crystal	symmetry	case	theory	remark	result	lab value
PtCoGeSi(010) surface	Pmc2₁, #26	t_film = 12.1 Å	DFT (LDA)	doubtful: it includes the strain energy of another functional's geometry	specific surface energy 2.12 J/m^2	-
monoclinic nickel diphosphide(001) surface	-	t_film = 9.7 Å	hybrid DFT (HSE06)	doubtful	calculated E_g 0.00 eV	bulk NiP2 (monoclinic, C2/c): band gap = 0.5 eV (polycrystal, thermal gap, extrapolated to 0 K, resistivity versus temperature)
orthorhombic perovskite barium metatitanate	-	neutral Vac_O (next to 1 Ti), -1.6% biaxial strain in the (001) plane, 30-atom supercell	DFT (PBEsol)	doubtful: the moment doesn't fit the electron count, so bands are partly filled on this k-mesh	total spin magnetic moment of the cell 1.236 μ_B; largest local magnetic moment (spin contribution) 0.096 μ_B	-
GaSb	-	(110) film, about 13 Å thick	DFT (PBEsol)	-	calculated direct gap E_g,dir 0.500 eV	-
ordered Mg₀.₂Cd₀.₈S₀.₂Te₀.₈(010) surface	Cm, #8	t_film = 9.1 Å	DFT (LDA)	doubtful: it includes the strain energy of another functional's geometry	specific surface energy 0.39 J/m^2	-
KBiS2	R-3m	(11-20) surface, 8.2 Å film	r2SCAN+rVV10	-	calculated direct gap E_g,dir 2.393 eV	bulk KBiS2 (alloy, Fm-3m): band gap = 1.23 eV (diffuse reflectance)
4H-Ge	P63/mmc	(0001) surface, 13.2 Å film, hydrogen-capped	DFT (PBEsol)	-	surface energy referenced to the bulk and molecular H₂ 0.266 J/m^2	-
CoB	Pnma	(100) surface, 5.1 Å film	rVV10	-	D(E) averaged from about 0.2 eV below to about 0.2 eV above E_F 0.804 states/eV per atom	-